Simulation summary

Pt3Zn2O8 in C2/m was studied in PBEsol, where its theoretical band-gap energy equals 1.12 eV.
Within PBEsol, a slab cut parallel to the (11-20) plane of NiAuIn2 (~8 Å thick) is found to have a theoretical band-gap energy of 0.00 eV.
Within HSE06, the (010) surface of Ca2SnTe3 in Immm (9.5 Å film) is found to have a theoretical band-gap energy of 1.64 eV.
Nb5V in C2/m was studied in optB88-vdW, where its theoretical band-gap energy equals 0.00 eV.
a V2MoPd(110) slab in P4/mmm (8.7-Å-thick slab) was studied in HSE06, where its theoretical band-gap energy equals 0.00 eV.
KNa2Au3As2 in R-3m was studied in r²SCANh (remark: doubtful), where its theoretical band-gap energy equals 0.82 eV.
Within HISS, the (100) surface of Rb2AgBiCl6 in I4/m (3.7 Å film) is found to have a theoretical band-gap energy of 1.28 eV.
InGaSe3 in P21/m was studied in HSE12, where its theoretical band-gap energy equals 1.46 eV.
a Ta2RuPt(001) slab in C2/m (4.8-Å-thick slab) was studied in HSE06, where its theoretical band-gap energy equals 0.00 eV.
Within r2SCAN, Cs4Sn3PbBr12 in I4/m is found to have a theoretical band-gap energy of 1.13 eV.
a SrGeTeO6(11-20) slab in P312 (5.1-Å-thick slab) was studied in HSE12s, where its theoretical band-gap energy equals 4.22 eV.
Within vdW-DF3-opt1, Na2ZnPH in P21/m is found to have a theoretical band-gap energy of 1.43 eV.
Within HSE06, a Ti8In(100) slab in I4/mmm (17.7-Å-thick slab) is found to have a theoretical band-gap energy of 0.00 eV.
Within r2SCAN, a Pb4SnS5(110) slab in I4/m (19.7-Å-thick slab) is found to have a theoretical band-gap energy of 0.66 eV. In experiments on bulk Pb0.8Sn0.2S (alloy, Pnma), the band gap is 1.22 eV (295 K, diffuse reflectance).
The (110) surface of TiNb3 in Fm-3m (9.2 Å film) was studied in HSE06, where its theoretical band-gap energy equals 0.00 eV.
Within HSE06+D3, Bi2Sb2Se3Te3 in P2/m is found to have a theoretical band-gap energy of 0.33 eV.
Within HSE06+D3(BJ), a two-dimensional (2D) nanosheet of HfTeSe4 in P2/m (number of layers: 1) is found to have a theoretical band-gap energy of 1.49 eV.
Within HISS, the (100) surface of Rb2AgAuH6 in I4/mmm (8.7 Å film) is found to have a theoretical band-gap energy of 3.84 eV.
a BaNiSb(001) slab in P213 (10.2-Å-thick slab) was studied in HSE06, where its theoretical band-gap energy equals 0.00 eV.
Within HSE06, a Cu2CdGeSTe3(010) slab in Cm (12.7-Å-thick slab) is found to have a theoretical band-gap energy of 1.25 eV.
Within HISS, an Y5CuGa4(110) slab in P4/mmm (9.8-Å-thick slab) is found to have a theoretical band-gap energy of 0.00 eV.
In8Bi4SeS3 in C222 was studied in HSE06, where its theoretical band-gap energy equals 0.00 eV.
a K2CdSbH(100) slab in P21/m (14.1-Å-thick slab) was studied in LDA, where its theoretical band-gap energy equals 0.98 eV.
Within r²SCAN+D3(BJ), ZrICl in Cm is found to have a theoretical band-gap energy of 0.42 eV.
Within LDA, YSc3Al4O12 in Pm is found to have a theoretical band-gap energy of 4.45 eV.
Within HSEsol, CuAgB2F10 in P4 is found to have a theoretical band-gap energy of 0.00 eV.
A (10-10) film of Mo2Zn (about 12 Å thick ({211} on the underlying cubic axes), with Nb for the outermost Mo) was studied in MGGAC, where its theoretical band-gap energy equals 0.00 eV.
BaMgAsH in P3m1 was studied in DD-RSH-CAM, where its theoretical band-gap energy equals 2.51 eV.
Within PBEsol, a CsLuTe2(11-20) slab in R-3m (4.4-Å-thick slab) is found to have a theoretical band-gap energy of 2.14 eV.
Within PBEsol+DMFT, Co4PtNi8 in C2/m is found to have a theoretical band-gap energy of 0.00 eV.
Within HSE06, a Zr2N2O(101) slab in I4/mmm (7.5-Å-thick slab) is found to have a theoretical band-gap energy of 3.39 eV.
Within HISS+SOC, the (11-20) surface of CaLa2ZrO6 in R-3 (8.9 Å film) is found to have a theoretical band-gap energy of 5.31 eV.